Simulation summary

crystal  symmetry  experiment  method  result
GdScAl2  Fm-3m  -  r²SCAN  density 4.96 g/cm³; cohesive energy 4.21 eV/atom; states at Fermi level 0.28 per eV per atom
Ca2YRuO6  P1  -  r²SCAN  calculated band gap 1.46 eV
epsilon-VO(PO4)  Cc  VO(PO4) (Pnma): volume = 11.87 Å³/atom (diffraction)  r2SCAN+U  volume 11.7 Å³/atom
cubic SrF2  -  volume = 16.26 Å³/atom (diffraction)  r2SCAN+rVV10  volume 16.0 Å³/atom
RbAuTe2  P4/mbm  -  r2SCAN+rVV10  formation energy -0.60 eV/atom
OsIn3  P42/mnm  -  PBE  density 9.51 g/cm³; energy above competing phases 38 meV/atom; cohesive energy 3.80 eV/atom
La2Hf2Ta2N5  R-3m  -  r²SCAN  density 11.34 g/cm³; energy above competing phases 248 meV/atom; cohesive energy 6.82 eV/atom; states at Fermi level 0.53 per eV per atom
Fe6NiPd  R-3m  -  r²SCAN  formation energy -0.01 eV/atom
CuTaS3  Pnma  optical gap = 1.0 eV (roughly, at an unstated temperature, by diffuse reflectance, on a powder)  r2SCAN+D4  calculated band gap 0.45 eV
TeO2  Fdd2  TeO2 (amorphous): optical gap = 3.44 eV  HSE06  calculated band gap 4.37 eV
rock-salt RbI  Fm-3m  density = 3.55 g/cm³ (cubic, 298 K), cohesive energy = 2.7 eV per atom  r2SCAN+rVV10  density 3.62 g/cm³; energy above competing phases -283 meV/atom; cohesive energy 2.85 eV/atom
NaMgN  Pbcm  -  HSE06  calculated least direct gap 1.68 eV